Within SevenNet-0 (machine-learned potential), HfGeO4 (Pnc2) (remark: doubtful: the cell is unstable against strain in DFT) is found to have a K0 of 171 GPa. In experiments on HfGeO4 (I41/a), the bulk modulus is 242 GPa (high-pressure angle-dispersive powder X-ray diffraction).
zinc-blende CdS (F-43m) was studied in PBE+D3(BJ), where its K0 equals 59 GPa. As measured, CdS (P63mc) has a bulk modulus of 62 GPa.
cubic perovskite PbSnO3 (Pm-3m) was studied in optB88-vdW, where its K0 equals 157 GPa.
LaMnAu2 (P4/mmm) was studied in PET-OMat-S (machine-learned potential), where its K0 equals 77 GPa.